DFT results

Calculations on delta-titanium hydride (-1.2% axial strain in the [111] direction) with LDA (remark: without LO-TO splitting) yield a highest Γ-point phonon frequency of 1371 cm^-1.
Experiment gives Al2O3 (corundum, R-3c) a highest zone-centre phonon of 751 cm⁻¹ (ceramic, Raman backscattering). With GGA-PBEsol, we obtain for theta-Al2O3 [C2/m] (remark: without LO-TO splitting) a highest Γ-point phonon frequency of 819 cm^-1.
With PBEsol+D3(BJ), we obtain for alpha-tin monoxide [No. 129] ((001) in-plane biaxial strain of +1.5%) (remark: without LO-TO splitting) a highest Γ-point phonon frequency of 452 cm^-1.
Calculations on tetragonal PdFe$_2$CoNi$_8$ [No. 123] with MACE-MPA-0 (machine-learned potential) (remark: without LO-TO splitting) yield a highest Γ-point phonon frequency of 256 cm^-1.
Calculations on rhombohedral NbMo [No. 166] with GGA-PBEsol (remark: without LO-TO splitting) yield a highest Γ-point phonon frequency of 234 cm^-1.
Calculations on tetragonal RhPtAl$_2$ [No. 123] with GGA-PBE (remark: without LO-TO splitting) yield a highest Γ-point phonon frequency of 375 cm^-1.
Calculations on 1T-titanium diselenide ((0001) in-plane biaxial strain of -2.4%) with PBE+D3(BJ) (remark: without LO-TO splitting) yield a highest Γ-point phonon frequency of 326 cm^-1.
Calculations on trigonal AuCuSn$_2$ [No. 164] with MACE-MPA-0 (machine-learned potential) (remark: without LO-TO splitting) yield a highest Γ-point phonon frequency of 205 cm^-1.